DFT results

Calculations on orthorhombic magnesium chromite (Cmcm, orthorhombic) with GGA-PBE yield a m_spin(Cr) of 2.27 μ_B. Measurements on MgCr2O4 (I41/amd) find an ordered moment of 2.08 μB (for Cr, neutron diffraction).